Calculated properties

With HSE06, we obtain for CuGaMg4 in #97 ((100)-plane biaxial strain: -3%) a calculated band gap of 0.0 eV.
Calculations on Ag3AuCu2Sn2 in #38 with HSE06 yield a calculated band gap of 0.0 eV.
Calculations on NNd3Pb in #221 with PBEsol+U+SOC yield a calculated band gap of 0.0 eV.
With LDA, we obtain for CuLa3 in #123 a calculated band gap of 0.0 eV.
Calculations on GeMgN2 in #122 (at 3 GPa) with HSE06 yield a calculated band gap of 4.1 eV. Experiment gives GeMgN2 (Pna21) a band gap of 4.28 eV (film, optical transmittance).
Calculations on AgGa2V in #123 with HISS+SOC yield a calculated band gap of 0.0 eV.
Calculations on Al2CuTa in #123 with PBEsol yield a calculated band gap of 0.0 eV.
Calculations on CaTiF6 in Fm-3m with HSE06 yield a calculated band gap of 7.1 eV.